DFT results

MACE-MPA-0+D3(BJ) (machine-learned potential) run on TaAs in I41md, No. 109, As-site Ge (Ge_As), 1/18 substitution finished: substitution energy = 0.7 eV
DFT-PBEsol run on rhombohedral BaTiO3 finished: lattice constant a = 5.635 Å, lattice constant c = 6.922 Å, density = 6.102 g/cm³, mean distance to the nearest neighbour = 2.064 Å, mean distance from Ba to its 12 nearest neighbours = 2.822 Å [measured: a = 5.654, c = 6.954 Å (diffraction); BaTiO3 (tetragonal, P4mm): density 6.02 g/cm³ (calculated from crystal structure)]
DFT-PBEsol run on ordered Sc0.8In0.2N in C2/m, No. 12 finished: lattice constant a = 10.55 Å, lattice constant b = 3.198 Å, lattice constant c = 7.801 Å, density = 5.278 g/cm³, mean distance to the nearest neighbour = 2.212 Å, β of the conventional cell = 119.3 °
PBE+D3 run on ordered AlP0.75As0.25 in R3m, No. 160, P-site Te (Te_P) (site 4 of 6), doped with 16.7% tellurium (remark: doubtful) finished: net spin moment of the cell = 0.000 μB, largest spin moment on one atom = 0.000 μB
DFT-PBEsol run on In3Al2As5 in R3m, (11-20) surface, 6.3 Å film finished: electron affinity = 4.8 eV
DFT-r2SCAN run on Ta3CN2 in Cm, No. 8, N-site O (O_N) (site 1 of 2), 1/12 substitution finished: substitution energy = -1.8 eV
SCAN run on Si, substitutional Al impurity (Al_Si), 1/32 substitution finished: computed widest gap near the Fermi level = 0.782 eV, computed gap between filled and empty levels = 0.000 eV [measured: undoped Si (diamond cubic, Fd-3m): band gap 1.12 eV (300 K, absorptance spectroscopy with Tauc analysis)]
DFT-PBE run on Co3AlFe2 in P-3m1, No. 164 finished: computed band gap = 0.0 eV
HSE06@PBE run on MgCd2S2Se in P3m1, No. 156, (11-20) surface plane, thickness t = 4.2 Å finished: computed band gap = 3.3 eV
optB88-vdW run on GaAl3P3As in R3m, neutral P vacancy (next to 4 Al), 32-atom cell finished: computed widest gap near the Fermi level = 0.352 eV, computed gap between filled and empty levels = 0.000 eV
DFT-PBE run on La2Zr2O7 in Fd-3m, No. 227, O-site N (N_O) (next to 4 La), 1/28 substitution finished: substitution energy = 6.0 eV
DFT-r2SCAN run on ordered Sn0.25Si0.75 in Pmma, No. 51, (100) surface plane, H-terminated 5.9 Å slab finished: ionization potential = 4.9 eV